Simulation summary

alpha-silver gallate (R-3m), -1% uniaxial strain along [11-20]; HSE06; lattice constant a: 2.997 Å; lattice constant c: 18.58 Å; density: 7.271 g/cm³; mean distance to the nearest neighbour: 2.016 Å; shortest distance from Ag to its first shell of neighbours: 2.096 Å; longest distance from Ag to its first shell of neighbours: 2.096 Å; vs experiment: unstrained AgGaO2 (3-layer polytype, R-3m): a = 2.991, c = 18.555 Å (powder XRD)
Ta5Rh (P4/mmm); PBEsol; lattice constant a: 3.240 Å; lattice constant c: 9.679 Å; density: 16.47 g/cm³; mean distance to the nearest neighbour: 2.793 Å
Ba2Pt (R-3m); r²SCAN; lattice constant a: 4.590 Å; lattice constant c: 22.70 Å; density: 5.650 g/cm³; mean distance to the nearest neighbour: 3.135 Å; mean distance from Pt to its 6 nearest neighbours: 3.135 Å
TaW3Ni2 (Fmm2); r²SCAN; lattice constant a: 4.731 Å; lattice constant b: 8.485 Å; lattice constant c: 8.577 Å; density: 16.40 g/cm³; mean distance to the nearest neighbour: 2.492 Å
chalcopyrite CuGaSe2 (I-42d), +1.5% biaxial strain in the (110) plane; r²SCAN; lattice constant a: 5.621 Å; lattice constant c: 11.27 Å; density: 5.436 g/cm³; mean distance to the nearest neighbour: 2.424 Å; shortest distance from Se to its first shell of neighbours: 2.419 Å; longest distance from Se to its first shell of neighbours: 2.453 Å; vs experiment: unstrained CuGaSe2 (chalcopyrite, I-42d): a = 5.607, c = 10.99 Å, density 5.57 g/cm³ (298 K)
ordered MgS0.8Te0.2 (I-4m2), +1.5% biaxial strain in the (001) plane; HSE06; lattice constant a: 4.198 Å; lattice constant c: 28.11 Å; density: 2.530 g/cm³; mean distance to the nearest neighbour: 2.503 Å; shortest distance from Te to its first shell of neighbours: 2.738 Å; longest distance from Te to its first shell of neighbours: 2.738 Å
ordered Cd0.5Zn0.5SnSb2 (I-4), at 4.5 GPa; r²SCAN; lattice constant a: 6.255 Å; lattice constant c: 12.51 Å; density: 6.121 g/cm³; mean distance to the nearest neighbour: 2.644 Å; mean distance from the Sb site to its 4 nearest neighbours: 2.711 Å
ordered Cd0.75Hg0.25S0.75Te0.25 (Pmm2); r²SCAN; lattice constant a: 4.302 Å; lattice constant b: 4.307 Å; lattice constant c: 11.98 Å; density: 5.699 g/cm³; mean distance to the nearest neighbour: 2.595 Å
Ca6ZrSe8 (Fm-3m), -2.4% biaxial strain in the (111) plane; r²SCAN; lattice constant a: 11.66 Å; density: 4.042 g/cm³; mean distance to the nearest neighbour: 2.823 Å; shortest distance from Zr to its first shell of neighbours: 2.727 Å; longest distance from Zr to its first shell of neighbours: 2.727 Å; strain normal to the (111) plane: 1.702 %
Nb2Ta (C2/m), +1% uniaxial strain along [100]; r²SCAN; lattice constant a: 4.711 Å; lattice constant b: 4.643 Å; lattice constant c: 5.480 Å; density: 11.24 g/cm³; mean distance to the nearest neighbour: 2.840 Å; shortest distance from Ta to its first shell of neighbours: 2.857 Å
α-PbO2-type SnO2 (Pbcn), +1.6% biaxial strain in the (001) plane; r²SCAN; lattice constant a: 4.808 Å; lattice constant b: 5.835 Å; lattice constant c: 5.170 Å; density: 6.902 g/cm³; mean distance to the nearest neighbour: 2.050 Å; shortest distance from O to its first shell of neighbours: 2.050 Å; vs experiment: SnO2 (Pbcn): a = 4.714, b = 5.727, c = 5.214 Å (powder, X-ray diffraction, on the paper's own axes); unstrained SnO2 (cassiterite, P42/mnm): density 6.95 g/cm³ (single crystal)
BeCd2ZnS4 (R3m); r²SCAN; lattice constant a: 3.868 Å; lattice constant c: 38.94 Å; density: 4.219 g/cm³; mean distance to the nearest neighbour: 2.325 Å; shortest distance from Be to its first shell of neighbours: 2.063 Å; longest distance from Be to its first shell of neighbours: 2.315 Å
FeAsS (P21/c), at 4.5 GPa; r²SCAN; lattice constant a: 5.645 Å; lattice constant b: 5.594 Å; lattice constant c: 5.665 Å; density: 6.514 g/cm³; mean distance to the nearest neighbour: 2.225 Å; shortest distance from Fe to its first shell of neighbours: 2.163 Å; vs experiment: FeAsS (P21/c): a = 5.761, b = 5.684, c = 5.767 Å (single crystal, 298 K, single-crystal X-ray diffraction, on the paper's own axes); FeAsS (arsenopyrite, P21/c) at ambient pressure: density 6.1 g/cm³
In4PAs2Sb (Pmm2); r²SCAN; lattice constant a: 4.358 Å; lattice constant b: 8.750 Å; lattice constant c: 6.156 Å; density: 5.388 g/cm³; mean distance to the nearest neighbour: 2.629 Å
LaAu2Zn2 (I4/mmm), +1.5% uniaxial strain along [001]; r²SCAN; lattice constant a: 4.152 Å; lattice constant c: 12.11 Å; density: 10.55 g/cm³; mean distance to the nearest neighbour: 2.756 Å; shortest distance from La to its first shell of neighbours: 3.258 Å; longest distance from La to its first shell of neighbours: 3.258 Å
Cs2ScCl5 (P4/mmm); r²SCAN; lattice constant a: 7.521 Å; lattice constant c: 5.045 Å; density: 2.840 g/cm³; mean distance to the nearest neighbour: 2.776 Å
molybdenum monophosphide (P-6m2), +1.5% biaxial strain in the (11-20) plane; r²SCAN; lattice constant a: 3.264 Å; lattice constant c: 3.227 Å; density: 7.172 g/cm³; mean distance to the nearest neighbour: 2.467 Å; shortest distance from P to its first shell of neighbours: 2.467 Å; longest distance from P to its first shell of neighbours: 2.481 Å; vs experiment: unstrained MoP (P-6m2): a = 3.22, c = 3.19 Å; unstrained MoP (hexagonal, P-6m2): density 7.34 g/cm³ (298 K)
ordered Ge0.1Si0.9 (R3m); r²SCAN; lattice constant a: 3.865 Å; lattice constant c: 47.29 Å; density: 2.650 g/cm³; mean distance to the nearest neighbour: 2.359 Å
trigonal silver(I) dicyanamide (P3121), +2% uniaxial strain along [1-100]; r²SCAN (remark: doubtful: two programs disagree under PBEsol); lattice constant a: 3.576 Å; lattice constant c: 23.76 Å; vs experiment: unstrained AgC2N3 (P3121): a = 3.601, c = 22.868 Å (single crystal, X-ray diffraction)
WTiC2 (P-6); r²SCAN; lattice constant a: 5.182 Å; lattice constant c: 5.782 Å; density: 9.473 g/cm³; mean distance to the nearest neighbour: 2.116 Å
AgCd2AlTe4 (I-42m), -1.5% biaxial strain in the (001) plane; HSE06; lattice constant a: 6.380 Å; lattice constant c: 12.85 Å; density: 5.526 g/cm³; mean distance to the nearest neighbour: 2.699 Å; shortest distance from Cd to its first shell of neighbours: 2.827 Å; longest distance from Cd to its first shell of neighbours: 2.827 Å
scandium monotelluride (P4/nmm); r²SCAN; lattice constant a: 4.017 Å; lattice constant c: 6.363 Å; density: 5.583 g/cm³; mean distance to the nearest neighbour: 2.918 Å; vs experiment: ScTe (hexagonal, P63/mmc): density 5.65 g/cm³ (298 K)
BaLaPd2P2 (P-3m1), at 1.5 GPa; r²SCAN; lattice constant a: 4.227 Å; lattice constant c: 8.680 Å; density: 6.811 g/cm³; mean distance to the nearest neighbour: 2.709 Å; shortest distance from Ba to its first shell of neighbours: 3.351 Å; longest distance from Ba to its first shell of neighbours: 3.400 Å
HfSnS4 (P3m1), +1.5% uniaxial strain along [1-100]; HSE06+D3; lattice constant a: 3.671 Å; lattice constant c: 12.13 Å; density: 5.037 g/cm³; mean distance to the nearest neighbour: 2.543 Å; shortest distance from S to its first shell of neighbours: 2.536 Å; longest distance from S to its first shell of neighbours: 2.574 Å
Ag2GeS2Te (Cmc21); HSE06; lattice constant a: 12.10 Å; lattice constant b: 7.295 Å; lattice constant c: 6.942 Å; density: 5.203 g/cm³; mean distance to the nearest neighbour: 2.386 Å; shortest distance from S to its first shell of neighbours: 2.195 Å
MgHgTe2 (P-4m2); HSE06; lattice constant a: 4.624 Å; lattice constant c: 6.460 Å; density: 5.772 g/cm³; mean distance to the nearest neighbour: 2.809 Å; shortest distance from Te to its first shell of neighbours: 2.798 Å; longest distance from Te to its first shell of neighbours: 2.843 Å
Li3Cl2At (Imm2), +1.2% biaxial strain in the (001) plane; r²SCAN; lattice constant a: 4.274 Å; lattice constant b: 12.80 Å; lattice constant c: 5.482 Å; density: 3.341 g/cm³; mean distance to the nearest neighbour: 2.455 Å; shortest distance from Li to its first shell of neighbours: 2.368 Å
NbNi4Ga (C2/m), -1% biaxial strain in the (010) plane; r²SCAN; lattice constant a: 8.188 Å; lattice constant b: 3.499 Å; lattice constant c: 5.356 Å; density: 9.092 g/cm³; mean distance to the nearest neighbour: 2.536 Å; shortest distance from Ni to its first shell of neighbours: 2.530 Å
BaCa2SeO6 (R-3), +2% biaxial strain in the (0001) plane; r²SCAN; lattice constant a: 6.100 Å; lattice constant c: 13.64 Å; density: 4.447 g/cm³; mean distance to the nearest neighbour: 2.024 Å; shortest distance from Se to its first shell of neighbours: 1.828 Å; longest distance from Se to its first shell of neighbours: 1.828 Å
K2PdF3Cl (Amm2); r²SCAN; lattice constant a: 3.589 Å; lattice constant b: 9.649 Å; lattice constant c: 7.982 Å; density: 3.329 g/cm³; mean distance to the nearest neighbour: 2.226 Å
rhombohedral perovskite potassium metaniobate; PBEsol; lattice constant a: 5.656 Å; lattice constant c: 6.945 Å; density: 4.659 g/cm³; mean distance to the nearest neighbour: 2.073 Å; vs experiment: KNbO3 (Amm2): density 4630 kg/m³ (single crystal)
GeSi2 (P-3m1), at 1.5 GPa; r²SCAN; lattice constant a: 3.875 Å; lattice constant c: 9.481 Å; density: 3.470 g/cm³; mean distance to the nearest neighbour: 2.357 Å; shortest distance from Ge to its first shell of neighbours: 2.378 Å; longest distance from Ge to its first shell of neighbours: 2.392 Å